Simulation summary

Crystal	Space group	Case	experiment	Theory	Result
alpha-GaF3	-	-	a = 5.012, c = 12.99 Å (293 K, diffraction), density = 4.47 g/cm³ (rhombohedral)	r²SCAN	unit-cell edge length a 4.927 Å; D_calc 4.563 g cm⁻³
rhombohedral indium aluminum oxide (InAl3O6)	No. 146	R3 order with 50% unlike pairs	-	GGA-PBE	unit-cell edge length a 5.005 Å; c-axis lattice parameter 13.46 Å; D_calc 4.977 g cm⁻³; average nearest-neighbor distance ⟨dNN⟩ 1.912 Å